{"formula": "CaMg5Se6", "sg": "C2/m", "xc": "r²SCAN", "V/N [Å3/atom]": 21.4}
{"formula": "orthorhombic ZnAs", "experiment": "volume = 19.49 Å³/atom (300 K, diffraction)", "xc": "PBEsol", "V/N [Å3/atom]": 19.0}